Calculations on Cu on the Si site in RhSrGeSi2 (I4mm, No. 107) (1 of 10 replaced) with HSE06 yield an electronic density of states near the Fermi level (within about 0.4 eV) of 0.319 states/eV per atom.
With r2SCAN+rVV10, we obtain for a two-dimensional structure of MoVPtSe6 (Cm, No. 8) (2 layers thick) a calculated band gap of 0.00 eV.
Calculations on a (010)-oriented surface of WCr2MnO8 (Cmmm, No. 65) (slab thickness = 9.6 Å) with HSE06 (remark: not the ground state) yield a largest on-site spin moment of 2.969 Bohr magnetons.
With r2SCAN+D3(BJ), we obtain for W substituting for Mo (site 1 of 2) in TaMo3Se6Te2 (P-6m2) (1 in 12) a lattice constant a of 3.358 Å and a mean distance between the dopant and its 6 nearest neighbours of 2.536 Å.
Calculations on Cr on the Mn site in MnNb3S6 (P6_322, No. 182) (1 of 4 replaced) with PBEsol yield an electronic density of states near the Fermi level (within about 0.4 eV) of 0.319 states/eV per atom, a DOS spin polarization near E_F of 51.84 %, a total spin magnetic moment of the cell of 15.27 Bohr magnetons and a largest on-site spin moment of 3.689 Bohr magnetons.
With optPBE-vdW, we obtain for Ta on the Sc site in Cu5Sc (F-43m, No. 216) (1 of 4 replaced) an electronic density of states near the Fermi level (within about 0.4 eV) of 0.510 states/eV per atom.
Calculations on face-centered cubic Au with LDA yield an electronic density of states near the Fermi level (within about 0.2 eV) of 0.285 states/eV per atom and an average v_F of 13.32 10⁵ m/s.
With r2SCAN, we obtain for Sc on the Zr site in Mo2ZrO8 (C2/m, No. 12) (1 of 4 replaced) a total spin magnetic moment of the cell of 1 Bohr magnetons and a largest on-site spin moment of 0.090 Bohr magnetons.
Calculations on a (101)-oriented surface of PtTl2Cl4Br2 (I4/mmm, No. 139) (slab thickness = 17.1 Å) with r2SCAN yield a surface energy per unit area of 0.08 J m-2.
With r2SCAN, we obtain for a (101)-oriented surface of AgCoZr4 (P4/mcc, No. 124) (slab thickness = 4.1 Å) a work function Φ of 3.55 eV.
With r2SCAN, we obtain for FeMnAs (P-62m, No. 189) a volume per atom of 13.1 Å3/atom. In experiments on FeMnAs (P-62m), the volume is 13.38 Å³/atom (diffraction).
Calculations on the (010) surface of CdZnO2 (Pna21) (13.7 Å film) with HSE06 yield an electron affinity (EA) of 4.64 eV.
With HSE06, we obtain for a thin film exposing the (001) face of Zr8Sc (ca. 9 Å thick, outermost scandium exchanged for hafnium) (remark: doubtful: this k-mesh is coarse for a metal) a work function Φ of 3.83 eV.
Calculations on a (11-20)-oriented surface of Bi2CdK4 (R-3m, No. 166) (slab thickness = 15.2 Å) with HSE06 yield an ionization energy of 3.31 eV.
With PBEsol, we obtain for a neutral Ag vacancy (site 1 of 4) in Ag5Al3 (Cm) (32-atom cell) an electronic density of states near the Fermi level (within about 0.4 eV) of 0.268 states/eV per atom.
With N12, we obtain for a neutral C vacancy defect (site 1 of 4) in SnSi5C6 (Pmm2, No. 25) (periodic cell with 72 atoms) a calculated largest spacing between adjacent energy levels near the Fermi level of 0.832 eV and a calculated HOMO-LUMO energy gap ΔE_HL of 0.000 eV.
With r2SCAN, we obtain for Sr on the La site (site 3 of 5) in ordered La3In0.75Al0.25 (P4/mmm, No. 123) (1 of 24 replaced) a lattice constant a of 5.057 Å, a c of 20.30 Å, a mean distance between the dopant and its 12 nearest neighbours of 3.653 Å and a per-atom volume change ΔV/V_0 of 0.669 %.
With WC, we obtain for the (100) surface of CaRu2As2 (I4/mmm) (8.3 Å film) an electronic density of states near the Fermi level (within about 0.2 eV) of 0.592 states/eV per atom.
With MACE-MPA-0 (machine-learned potential), we obtain for AuCaAs (P-6m2, No. 187) a ΔE_f of -0.84 eV per atom.
Calculations on C15 Co2Ti (Fd-3m, No. 227) with optB86b-vdW yield an electronic density of states near the Fermi level (within about 0.4 eV) of 1.423 states/eV per atom.
Calculations on a neutral C vacancy defect in Ge5Si2C (Cm, No. 8) (periodic cell with 32 atoms) with HSE06 yield an electronic density of states near the Fermi level (within about 0.4 eV) of 0.137 states/eV per atom.
With optB88-vdW, we obtain for the (110) surface of C54 TiSi2 (Fddd) (6.2 Å film) a work function Φ of 5.08 eV. In experiments on TiSi2 (Fddd), the work function is 3.95 eV.
Calculations on Pb on the Ga site in GaCr6Ge (Pm-3, No. 200) (1 of 4 replaced) with PBEsol yield an energy of substitution of 3.05 eV.
Calculations on ZnBa2NAs (P2_1/m, No. 11) with PET-MAD-S 1.6 (machine-learned potential) yield a frequency of the lowest Γ-point optical mode (negative values denote imaginary frequencies) of 58.20 cm-1.
Calculations on a neutral O interstitial in La2CoCuO6 (R-3) (40-atom cell) with PBEsol yield a maximum displacement of a host atom from its unrelaxed position of 0.630 Å.
Calculations on a neutral Se vacancy defect (site 1 of 3) in Nb2PtSe6 (C2/m, No. 12) (27-atom cell, chemical potentials of the pure elements) with SevenNet-l3i5 (machine-learned potential) (remark: doubtful: it includes the strain energy of another functional's geometry) yield an energy of formation of 1.71 eV.
Calculations on Pd4AgHg4 (I4/mmm, No. 139) with OFR2 (remark: doubtful: it includes the strain energy of another functional's geometry) yield an E_mix (ref. Hg4Ag5 and Hg4Pd5, both I4/mmm) of -17.73 meV atom⁻¹.
With HSE06, we obtain for Ta2WTiC4 (Cmmm) an electronic density of states near the Fermi level (within about 0.4 eV) of 0.265 states/eV per atom.
Calculations on HfZr2S2Te3Se (Cm) with r2SCAN+D3(BJ) yield an electronic density of states near the Fermi level (within about 0.4 eV) of 0.194 states/eV per atom and an E_mix (ref. HfZr2S2Se4 and HfZr2S2Te4, both Cm) of 6.136 meV atom⁻¹.
With r2SCAN+SOC, we obtain for a neutral S vacancy defect (site 4 of 4) in SnPbS2 (C2/m, No. 12) (48-atom cell, chemical potentials of the pure elements) (remark: doubtful: it includes the strain energy of another functional's geometry) an energy of formation of 1.62 eV.
Calculations on Sb substituting for Sn in Sc6AlSn (P4/mmm) (1 in 4) with PET-OMAD-S (machine-learned potential) yield an energy of substitution of -0.21 eV.
Calculations on a (100)-oriented surface of CrMo4W4 (Fmmm, No. 69) (slab thickness = 8.8 Å) with HSE12s (remark: doubtful: it includes the strain energy of another functional's geometry) yield a surface energy per unit area of 3.59 J m-2.